Within PBE+D4, In2Ga5As2Sb5 (Cm) is found to have a volume of 28.7 Å³/atom.
When unstrained BiSBr (Pnma) is measured, the band gap is 1.95 eV (experimental value quoted from Springer Materials). Within HSE06@PBE, demicheleite-(Br) (bismuth sulfobromide) (+2% biaxial strain in the (010) plane) is found to have a theoretical band gap of 2.66 eV.